Task: estimate the r2SCAN+SOC result for Ba2SrCaCd in P4/mmm.
Answer: volume 56 Å³/atom

Q: What does DFT-r2SCAN give for SrV2O6 in C2/m?
A: The volume is 13 Å³/atom.
In experiments on SrV2O6 (Pnma), the volume is 12.49 Å³/atom (diffraction).

Q: What does mBEEF give for PtGe in P4/nmm?
A: The volume is 15 Å³/atom.
Experimentally, PtGe (Pnma) has a volume of 16.14 Å³/atom (diffraction).

Q: What does PET-OMat-S+D3(BJ) (machine-learned potential) give for RbHS in Cmcm (at 3 GPa)?
A: The volume is 21 Å³/atom.

Task: estimate the PET-OMat-S (machine-learned potential) result for Ba2Sb in Fm-3m.
Answer: bulk modulus B0 22 GPa

Task: estimate the r2SCANh result for Si3GeSn2 in I-4m2 (+3% biaxial strain in the (001) plane).
Answer: calculated band gap Eg 0.4 eV

Task: estimate the PET-OMAD-S (machine-learned potential) result for Ba3CaO4 in Pm-3m.
Answer: volume 19 Å³/atom

Q: What does DFT-HSE06 give for ordered Hf0.25Zr0.75WN in I4mm?
A: The elastic modulus C33 is 496.5 GPa, the elastic modulus C44 is 143.4 GPa, the Poisson's ratio (Hill) is 0.262, the isotropic aggregate VP is 6.214 km/s, the shear sound speed (polycrystalline) is 3.531 km/s and the Debye temperature derived from elastic moduli is 492.9 K.